Compound & Symmetry & System & lab value & Method & Remark & Result \\
\hline
Ag$_{2}$SiTe$_{2}$S & Cmc2$_{1}$, orthorhombic & - & - & r2SCAN+rVV10 & - & average electron effective mass 0.21 m_0 \\
Ti$_{2}$Si$_{2}$O$_{7}$ & C2/m, monoclinic & wavelength: 589 & - & HSE06 with independent particles, at long wavelengths & - & static refractive index (HSE06, independent-particle approximation) 1.79; static birefringence Δn (HSE06, IPA) 0.080 \\
Sr$_{2}$CuGeSi$_{2}$ & Fmmm, orthorhombic & - & - & r2SCAN & - & r2SCAN plasma frequency 1.73 eV; electrical resistivity of a square nanowire 8 nm wide at 300 K (r2SCAN) 89.4 μΩ cm; r2SCAN electron-phonon resistivity at 77 K in the Ziman approximation 6.32 μΩ cm; electron transport lifetime τ$_{tr}$ at 300 K (Drude model, r2SCAN) 35.5 fs; phonon-limited temperature coefficient of resistivity α (300 K) 0.377 % per K; ratio of the largest to the smallest principal resistivity calculated with r2SCAN 2.81 \\
SrSn(PO$_{4}$)$_{2}$ & C2/c, monoclinic & - & - & r2SCAN & - & magnetic moment per atom 0.00 μB/atom \\
ordered CsTe$_{0.5}$Se$_{1.5}$ & P2$_{1}$/c, monoclinic & - & - & r2SCAN+rVV10 & - & atomic volume 40.4 Å³/atom \\
SrO$_{2}$ & Pnma, orthorhombic & - & SrO2 (I4/mmm): volume 13.76 Å³/atom (diffraction) & r2SCAN+rVV10 & - & atomic volume 14.8 Å³/atom \\
HgBeTe2 & I-42d & - & - & r2SCAN & - & bulk modulus B$_{0}$ 49 GPa \\
InGeSe$_{3}$ & P$\bar{3}$1m, trigonal & - & - & HSE06 & - & calculated min. direct gap 1.82 eV \\
LiHgVO$_{4}$ & P$\bar{4}$2$_{1}$m, tetragonal & - & - & r2SCAN+U & - & atomic volume 13.8 Å³/atom \\
Ag$_{2}$SnSeS$_{2}$ & Cmc2$_{1}$, orthorhombic & gap: HSE06, wavelength: 589, thickness: 500 & - & an independent-particle absorption spectrum (r2SCAN, shifted to HSE06's gap) & - & calculated absorption onset offset E$_{onset}$ − E$_{g}$ 0.03 eV; index of refraction at 589 nm 2.95; birefringence Δn at 589 nm 0.241 \\
Ag$_{2}$CuAsS$_{4}$ & Pmn2$_{1}$, orthorhombic & - & - & r2SCAN & without LO-TO splitting & highest Γ-point phonon frequency 375 1/cm \\
ordered Mg$_{0.8}$Cd$_{0.2}$Se & R3m, rhombohedral & temperature: 300, mass of: Cd, mass: 24.3 & - & Boltzmann equation in the hybrid HSE06, with Cd's mass set to 24.3 & - & ⟨κ$_{l}$⟩ (300 K, BTE, HSE06, one element assigned a different mass) 16.63 W m⁻¹ K⁻¹; largest eigenvalue of the κ$_{l}$ tensor at 300 K (Peierls–Boltzmann equation, HSE06, mass of one species rescaled) 18.03 W m⁻¹ K⁻¹; lattice thermal conductivity along the least conductive direction at 300 K (BTE, HSE06, atomic mass of one element changed) 13.82 W m⁻¹ K⁻¹; lattice thermal conductivity anisotropy ratio κ$_{max}$/κ$_{min}$ at 300 K (BTE, HSE06, one element's mass changed) 1.30; average κ$_{L}$ without isotope scattering at 300 K (HSE06 BTE, one element's mass modified) 17.73 W m⁻¹ K⁻¹; HSE06-BTE average phonon linewidth normalized by frequency at 300 K with mass substitution on one element 0.89 % \\
LaCuSi(10$\bar{1}$2) surface & P6$_{3}$/mmc, hexagonal & - & - & PBEsol & - & specific surface energy 1.13 J/m^2 \\
ZrCoP & Pnma, orthorhombic & - & - & r2SCAN+rVV10 & - & bulk modulus B$_{0}$ 210 GPa \\
PdAg$_{2}$ & C2/m, monoclinic & - & - & r2SCAN+rVV10 & - & bulk modulus B$_{0}$ 138 GPa \\
tolovkite (IrSbS) & P213 & - & density 10.5 g/cm³ (tolovkite) & r2SCAN+rVV10 & - & crystal density 10.37 g/cm3; formation energy with respect to competing phases -119 meV atom⁻¹; atomisation energy per atom 5.09 eV/atom \\
VMo$_{2}$O$_{6}$ & Pmn2$_{1}$, orthorhombic & gap: HSE06, wavelength: 365, period: 100, width: 30, height: 150 & - & Meep, on r2SCAN+U & - & extinction ratio of the wire grid at 365 nm 6.3 dB; WGP transmittance at 365 nm 83 % \\
MgZnPN$_{3}$ & Cc, monoclinic & - & - & r2SCAN+rVV10 & - & atomic volume 10.6 Å³/atom \\
Sc3Te2Se & C2/m & - & - & r2SCAN, from the optical spectrum & - & plasma frequency ω$_{p}$ of the free electrons 1.86 eV \\
Sr$_{2}$Ge & Fm$\bar{3}$m, cubic & element: Ge & - & r2SCAN, harmonic & - & one-dimensional root-mean-square displacement of germanium at 298 K from r2SCAN 0.1074 Å \\
Y$_{2}$TeSe$_{2}$ & Immm, orthorhombic & - & - & r2SCAN+rVV10 & - & ΔE$_{f}$ -2.01 eV/atom \\
Hf$_{3}$O & R$\bar{3}$c, rhombohedral & - & - & r2SCAN & - & atomic volume 17.1 Å³/atom \\
Mg2Cd2Te3Se & C2 & - & - & r2SCAN+rVV10 & - & shear modulus 14 GPa; modulus of elasticity 38 GPa \\
ThOTe(001) surface & P4/nmm, tetragonal & - & - & r2SCAN+rVV10 & - & specific surface energy 0.28 J/m^2 \\
Sr$_{5}$Hg$_{2}$(201) surface & C2/c, monoclinic & - & - & r2SCAN & - & specific surface energy 0.47 J/m^2 \\
Bi$_{2}$Te$_{2}$S & R$\bar{3}$m, rhombohedral & temperature: 600, bands: hse06, carriers: electrons, doping: 19 & - & AMSET without the carriers' screening of phonons (r2SCAN's bands fitted to HSE06's, without spin-orbit coupling) & - & AMSET thermopower at n = 10¹⁹ cm⁻³ and T = 600 K -144 μV K⁻¹; AMSET-calculated power factor (PF) at 600 K, maximised over electron concentration 5.0 μW/(cm K²); peak n-type thermoelectric power factor S²σ at 600 K along the most favorable axis, from AMSET 6.5 μW/(cm K²); thermoelectric power factor (PF) anisotropy ratio, best/worst axis, with electron doping optimised for the best axis (AMSET, T = 600 K) 2.8; ZT at optimal n-type doping (T = 600 K, assumed κ$_{L}$) 0.22 \\
Mn$_{3}$Fe(102) surface & Pmmm, orthorhombic & - & - & r2SCAN & - & specific surface energy 1.87 J/m^2 \\
Al4GeO8 & C2/m & - & - & PBE0 & - & atomic volume 9.9 Å³/atom \\
HfIrSi & Pnma, orthorhombic & - & superconducting temperature 3.5 K (C37 (Co2Si type)) & anisotropic Eliashberg theory in r2SCAN & - & T$_{c}$ (anisotropic Eliashberg, r2SCAN) 7.1 K \\
Pb$_{4}$Bi & R$\bar{3}$m, rhombohedral & - & - & optB86b-vdW & - & magnetic moment per atom 0.00 μB/atom \\
Sc4Ni4Ge7 & I4/mmm & (100) surface, no spin & - & r2SCAN & - & specific surface energy 1.38 J/m^2 \\
SrCaMnO$_{4}$ & I4mm, tetragonal & - & - & r2SCAN+U with independent particles and r2SCAN+U's gap, at long wavelengths & - & static birefringence Δn (IPA) 0.001; static refractive index in the independent-particle approximation 2.38 \\